Simulation summary

crystal  space group  system  theory  remark  highest Γ-point phonon frequency [cm⁻¹]  measured
LaNaTe2  R3m  -  GGA-PBEsol  without LO-TO splitting  162  -
O6ScSr2Ta  P4/mmm  lattice parameters set to Ba2ScTaO6 values  MACE-MPA-0 (machine-learned potential)  without LO-TO splitting  753  -
C  Fd-3m  +2.25% shear strain between [001] and [110]  HISS  without LO-TO splitting  1459  unstrained C (diamond, Fd-3m): highest zone-centre phonon 1332 cm⁻¹ (single crystal, Raman)
AlCu2GaOSe3  P1  lattice parameters set to Cu2InAlOSe3 values  SevenNet-0 (machine-learned potential)  without LO-TO splitting  741  -
AgF2Na  P63/mmc  -  vdW-DF  without LO-TO splitting  367  -
Sc3RhGa2  P4/mmm  -  PET-OMat-S (machine-learned potential)  doubtful: it relaxed to a cell whose proportions differ from the given one's by over 8%; without LO-TO splitting  268  -
Cd5S4Se  R3m  under 8 GPa pressure  B3LYP  without LO-TO splitting  330  -
Hf2In2N  R-3m  under 8 GPa pressure  PET-OMAD-S (machine-learned potential)  without LO-TO splitting  549  -
Al2InIr3  P4/mmm  -  HSE  without LO-TO splitting  430  -
AsIn2P  P21/m  -  r²SCAN  without LO-TO splitting  362  -
CaLa2NSi  P4/mmm  -  HISS  without LO-TO splitting  366  -
CrS2Sn  R-3m  -  MACE-MPA-0 (machine-learned potential)  not the ground state; without LO-TO splitting  292  -
InNiF6  R-3  +1.5% uniaxial strain along [0001]  GGA-PBEsol  doubtful; without LO-TO splitting  568  -
LaLiS2  R3m  -  PET-MAD-S 1.6 (machine-learned potential)  without LO-TO splitting  293  -
CsI3Rb2  P-3m1  -  r²SCAN  without LO-TO splitting  89  -
HgTe3Zn2  P3m1  +1.2% shear deformation between [1-100] and [11-20]  HSE  without LO-TO splitting  184  -
BiSbSe2Te  P21/m  under 3 GPa pressure  r2SCAN+D3(BJ)  without LO-TO splitting  194  BiSbSe2Te (alloy, R-3m) at ambient pressure: highest zone-centre phonon 186.6 cm⁻¹ (5 K, Raman)
S2SeTe2Zn5  R3m  -  PET-OMat-S (machine-learned potential)  without LO-TO splitting  308  -
epsilon-tantalum nitride  P-62m  under 2 GPa pressure  HSE  without LO-TO splitting  720  -
NbPd8Pt2Ta  C2/m  under uniaxial strain of +4.5% in the [100] direction, other dimensions fixed  r²SCAN  without LO-TO splitting  191  -
HfThCl8  I-4m2  +1% biaxial strain in the (110) plane  r²SCAN  without LO-TO splitting  346  -
KNO2  C2  -  GGA-PBEsol  without LO-TO splitting  1334  -
LaAuGe2  R-3m  -  HSE12s  without LO-TO splitting  185  -
Ga2HfMg  P4/mmm  -  vdW-DF-C09  without LO-TO splitting  305  -